{"formula": "Li3CuF6", "sg": "R3", "xc": "DFT-r2SCAN", "crystallographic density Dx [g/cm^3]": 3.491, "avg. NN distance rNN [Å]": 1.907, "unit-cell edge length a [Å]": 4.926, "c-axis length [Å]": 13.47, "Cu-site bond length averaged over the 6 nearest neighbours [Å]": 1.896}
{"formula": "Ar", "sg": "P63/mmc", "case": "at 8 GPa", "xc": "HSE06+D3", "calculated energy band gap [eV]": 11.28, "observed": "Ar (Fm-3m) at ambient pressure: band gap = 14.16 eV (limit of the j=3/2 exciton series)"}
{"formula": "trigonal Pd2In3", "sg": "P-3m1", "xc": "DFT-r2SCAN", "unit-cell edge length a [Å]": 4.560, "c-axis length [Å]": 5.569, "crystallographic density Dx [g/cm^3]": 9.227, "avg. NN distance rNN [Å]": 2.759, "distance from palladium to the closest atom in its first coordination shell [Å]": 2.758, "longest Pd bond length in the first coordination shell [Å]": 3.116, "observed": "a = 4.535, c = 5.512 Å (D5_13)"}
{"formula": "Ga4AlP5", "sg": "R3m", "case": "+2.4% biaxial strain in the (0001) plane, other dimensions held", "xc": "PET-OMAD-S+D3(BJ) (machine-learned potential)", "E_strained − E_unstrained [meV/atom]": 14.04, "half-trace of the in-plane stress tensor (compression negative) [GPa]": 4.523}
{"formula": "rhombohedral InGa5BSb7", "sg": "R3m", "xc": "DFT-PBEsol", "formation energy from the elements [eV per atom]": 0.05}
{"formula": "Sr3MnBi2O9", "sg": "P-3m1", "xc": "CHGNet 0.3.0 (machine-learned potential)", "remark": "without LO-TO splitting", "highest-frequency Γ mode without LO–TO splitting [cm⁻¹]": 556}
{"formula": "trigonal Au3Ga2", "sg": "P-3m1", "xc": "DFT-r2SCAN", "formation energy from the elements [eV per atom]": -0.15}
{"formula": "orthorhombic ScWFe", "sg": "Imma", "xc": "DFT-PBEsol", "formation energy from the elements [eV per atom]": -0.09}
{"formula": "trigonal NbMo5", "sg": "P-3m1", "xc": "TM", "V/N [Å³ per atom]": 15.9}
{"formula": "tetragonal CuScS2", "sg": "P-4m2", "xc": "DFT-PBEsol", "optical transition energy (median) [eV]": 3.651}
{"formula": "trigonal Ni7PtSn8", "sg": "P-3m1", "case": "-2.25% uniaxial strain along [1-100], other dimensions held", "xc": "HISS", "calculated energy band gap [eV]": 0.00}
{"formula": "thiourea phase V (CH4N2S)", "case": "at 6 GPa", "xc": "SG4", "electron band mass [m₀]": 1.18}
{"formula": "LuIrAl", "sg": "P-62m", "xc": "DFT-PBEsol", "near-Fermi-level density of states (DOS, window half-width ≈ 0.2 eV) [states/eV per atom]": 0.602}
{"formula": "trigonal Mg4Hg2STe5", "sg": "P3m1", "case": "at 3 GPa", "xc": "optB88-vdW", "near-Fermi-level density of states (DOS, window half-width ≈ 0.4 eV) [states/eV per atom]": 0.333}
{"formula": "La2NTeF", "sg": "C2/m", "xc": "PET-MAD-S 1.6 (machine-learned potential)", "formation energy from the elements [eV per atom]": -2.61}
{"formula": "hexagonal La3FeGaS7", "sg": "P6_3", "case": "spins ferromagnetic", "xc": "DFT-r2SCAN", "near-Fermi-level density of states (DOS, window half-width ≈ 0.4 eV) [states/eV per atom]": 0.261, "spin polarization ratio near the Fermi energy [%]": -26.62, "largest single-site spin moment (m_max) [Bohr magnetons]": 3.257}